{"formula": "CaMgHg2Zn3S7", "sg": "Cm, #8", "case": "at 2 GPa", "xc": "hybrid DFT (HSE06)", "volume [Å³ per atom]": 22.6}
{"formula": "In2S2Te", "sg": "R3m", "case": "-2.25% uniaxial strain along [0001]", "xc": "r2SCAN+D3(BJ)", "volume [Å³ per atom]": 24.8}
{"formula": "zirconium triselenide", "sg": "Cmcm, #63", "case": "at 1 GPa", "measured": "ZrSe3 (P21/m) at ambient pressure: volume = 23.74 Å³/atom (diffraction)", "xc": "rev-vdW-DF2", "volume [Å³ per atom]": 23.5}
{"formula": "CrRuIrGa", "sg": "R3m, #160", "xc": "DFT (r2SCAN)", "volume [Å³ per atom]": 13.5}